| formula | symmetry | case | method | remark | top zone-centre optical mode [cm-1] | observed |
|---|---|---|---|---|---|---|
| ZnCdSn2O6 | R3 | - | PBEsol | without LO-TO splitting | 673 | - |
| carbon disulphide (CS2) | R-3c | at 2 GPa | LDA | without LO-TO splitting | 1589 | CS2 (Cmce) at ambient pressure: highest zone-centre phonon = 1530 cm⁻¹ (ATR infrared) |